{"formula": "orthorhombic LaAu", "sg": "#63", "case": "at a (001) biaxial strain of -0.5%", "xc": "PBEsol", "cell length a [Å]": 3.912, "lattice constant b [Å]": 11.31, "lattice constant c [Å]": 4.792, "experiment": "LaAu (Cmcm): a = 3.95, b = 11.2, c = 4.78 Å (on the paper's own axes)"}
{"formula": "tetragonal Th2Ag", "sg": "#140", "xc": "r²SCAN", "cell length a [Å]": 7.610, "lattice constant c [Å]": 5.809, "density ρ [g/cm^3]": 11.29, "mean NN distance [Å]": 3.119, "shortest interatomic distance [Å]": 2.905, "experiment": "a = 7.56, c = 5.84 Å (CuAl2 type)"}